Simulation summary

Within HSE06, LiLuSe2 (R-3m) is found to have a calculated smallest direct gap of 3.88 eV.
Within r2SCAN, KSnAs (P6_3mc, no. 186) is found to have a rigidity modulus of 19 GPa and an elastic modulus of 46 GPa.
Sr2GeSe4 (Ama2) was studied in r2SCAN, where its ε∞ (r2SCAN) equals 5.53.
Within HSE06, monoclinic wolframite scandium niobate is found to have a calculated smallest direct gap of 5.17 eV and a calculated Eg (with SOC) of 5.13 eV. Experiment gives ScNbO4 (P2/c) an optical gap of 4.8 eV (from a fit with excitons, not a Tauc plot, at room temperature, by diffuse reflectance, on a powder).
Within r2SCAN, La2NiP2 (P6_3/mmc, no. 194) is found to have an Ep,mid/Ep,max of the three principal plasma energies of 1, a solar absorptance of a flat surface of 60 %, a visible light transmission (VLT) at 10 nm film thickness of 35 %, a localised surface plasmon Q factor (−ε1/ε2) for 633 nm light of 0.00, a reflectance R at λ = 633 nm of 46 % and a polarization-dependent reflectance difference (633 nm) of 0 points.
Within r²SCAN+rVV10, Sc3Ag4Zn2 (Cccm) is found to have a rigidity modulus of 30 GPa and an elastic modulus of 81 GPa.
ordered Mg0.75Zn0.25O (Pm-3m, no. 221) was studied in Boltzmann equation in r²SCAN+rVV10, where its fraction of the phonon thermal conductivity carried by interband tunneling at 300 K (r2SCAN BTE) equals 2.60 %, its κph anisotropy ratio (max/min, 300 K, r2SCAN-BTE) equals 1.00, its minimum principal component of κph(300 K) from the BTE at the r²SCAN level equals 25.02 W m⁻¹ K⁻¹, its average relative linewidth ⟨Γ/ω⟩ at 300 K from the r2SCAN phonon Boltzmann equation equals 1.41 % and its directionally averaged lattice thermal conductivity κL at 300 K from the r2SCAN phonon BTE equals 25.02 W m⁻¹ K⁻¹.
Within HSE06, Ca2Ti3O8 (C2/m, no. 12) is found to have a κ_lat (a axis, 300 K, HSE06 BTE) of 3.03 W m⁻¹ K⁻¹, a phononic thermal conductivity κph parallel to the crystallographic b axis at 300 K from the BTE at the HSE06 level of 3.23 W m⁻¹ K⁻¹, a BTE-predicted c-direction phonon thermal conductivity κph at 300 K in HSE06 of 3.64 W m⁻¹ K⁻¹, a mean free path above which phonons carry half of the heat at 300 K (Boltzmann transport, HSE06) of 20.4 nm, a Tr(κL)/3 of the isotope-pure crystal at 300 K from the phonon Boltzmann equation with HSE06 of 3.27 W m⁻¹ K⁻¹ and a Γ_4ph/Γ_total of heat-carrying modes (300 K, BTE, HSE06) of 20.5 %.
Within r2SCAN, indium monosulfide (InS) (R3m, no. 160) is found to have an e-ph coupling parameter for 0.1 doped holes per atom using the r²SCAN functional of 0.48, a logarithmic average phonon frequency ω_log at 0.1 holes per atom in r2SCAN of 9.8 meV, a r2SCAN superconducting transition temperature from anisotropic theory with 0.1 holes per atom of 1.1 K and a r2SCAN Tc for p-type doping of 0.1 holes per atom of 1.0 K.
delta′-dititanium nitride (I4_1/amd, no. 141) was studied in r²SCAN+DMFT at 600 K with no U on the anions, where its ratio of DMFT to DFT optical spectral weight up to 0.5 eV equals 95 %, its T_vis of a 10 nm metal film from DMFT equals 25 %, its solar absorptance αs of a planar surface (DMFT) equals 43.5 %, its DMFT absorption coefficient at 5000 nm equals 26.2 per μm, its DMFT reflectance at 5000 nm equals 86 % and its Eg from paramagnetic DMFT optics equals 0.0 eV.
antiperovskite Mg3AsN (Pm-3m) was studied in HSEsol, where its V/N equals 15 Å³ per atom.
Within r2SCAN, AlNb3N4 (Pm-3m) is found to have an average interband ε2 from 800 to 2500 nm of 34.0, an average C_abs/V of a small sphere in water (λ = 700–1350 nm) of 0.87 μm² per μm³ and an average C_abs/V of a small sphere in water (λ = 400–700 nm) of 39.3 μm² per μm³.